DFT results

At the PET-OMAD-S (machine-learned potential) level, GeSb2Se2Te2 [Pmm2] shows a cell volume per atom of 28.8 Å3/atom.
According to DFT (PBEsol), ZrPtNi$_2$Si$_4$ [Pm, no. 6] (at 4 GPa) has a cell volume per atom of 13.5 Å3/atom.
According to DFT (PBEsol), SrTiGa$_4$ [P6/mmm, no. 191] has a cell volume per atom of 20.2 Å3/atom.
At the DFT (r2SCAN) level, K$_4$ZnP$_2$ [C222$_1$, no. 20] shows a cell volume per atom of 31.4 Å3/atom. Experiment gives K4ZnP2 (R-3m) a volume of 34.53 Å³/atom (diffraction).
According to DFT (LDA), zirconium titanate (ZrTiO$_4$) [P2$_1$, no. 4] (-3% uniaxial strain along [010]) has a cell volume per atom of 10.3 Å3/atom.
At the PET-MAD-S 1.6 (machine-learned potential) level, Pb$_3$SeTe$_2$ [P$\bar{3}$m1, no. 164] shows a cell volume per atom of 33.3 Å3/atom.
According to PET-MAD-S 1.6 (machine-learned potential), Pd2Na [P63/mmc] (+2.4% biaxial strain in the (0001) plane) has a cell volume per atom of 18.3 Å3/atom.
At the DFT (PBEsol) level, Sc2In3GaN6 [Cm] (-2.4% biaxial strain in the (001) plane) shows a cell volume per atom of 11.3 Å3/atom.
According to PET-OMat-S (machine-learned potential), ScYAl$_2$N$_4$ [Pm, no. 6] has a cell volume per atom of 13.5 Å3/atom.
At the DFT (PBE) level, Mn$_2$PI [Cm, no. 8] shows a cell volume per atom of 21.6 Å3/atom.
According to MACE-MPA-0+D3(BJ) (machine-learned potential), Yb$_2$SO [P4/mmm, no. 123] has a cell volume per atom of 17.4 Å3/atom.
According to WC, TlSe-type thallium indium sulfide [I4/mcm, no. 140] has a cell volume per atom of 24.5 Å3/atom. When TlInS2 (P63/mmc) is measured, the volume is 23.63 Å³/atom (diffraction).
At the DFT (LDA) level, In3Ga3S2Se4 [Cm] (-2% uniaxial strain along [100]) shows a cell volume per atom of 24.5 Å3/atom.
According to SevenNet-0 (machine-learned potential), cubic potassium trifluorochromate(II) has a cell volume per atom of 15.1 Å3/atom. In the lab, KCrF3 (I4/mcm) shows a volume of 14.69 Å³/atom (diffraction).
At the PBE+D3(BJ) level, CdSbSe$_3$ [C2/m, no. 12] shows a cell volume per atom of 27.0 Å3/atom.
According to DFT (LDA), c-boron monophosphide (-3% biaxial strain in the (001) plane) has a cell volume per atom of 10.8 Å3/atom. Experiment gives unstrained BP (F-43m) a volume of 11.68 Å³/atom (diffraction).